Calculated properties

bismuthinite (bismuth(III) sulfide) | PBE+D3(BJ) | density: 7.033 g/cc | mean nearest-neighbor separation: 2.689 Å | a-axis lattice constant: 11.14 Å | b: 3.978 Å | unit-cell edge length c: 10.96 Å | average first-shell bond length around the S site: 2.718 Å; vs lab value: density = 6.78 g/cm³ (bismuthinite), a = 11.322 Å (powder X-ray diffraction, on the paper's own axes)
orthorhombic Fe2Co2PdNi3 intermetallic in Pmm2, #25, +4.5% shear strain between [100] and [010] | GGA-PBEsol | mean nearest-neighbor separation: 2.452 Å | d_min(Fe–first shell): 2.435 Å | maximum first-shell Fe–neighbour separation r_max: 2.579 Å
monoclinic GaIn3N3Sb in Pm, #6 | r2SCAN+rVV10 | density of states N(E) averaged over approximately E_F ± 0.2 eV: 0.189 states/eV per atom
trigonal Ag6Se5Te in P3m1, #156, +0.75% uniaxial strain along [0001] | LDA | density of states N(E) averaged over approximately E_F ± 0.4 eV: 0.338 states/eV per atom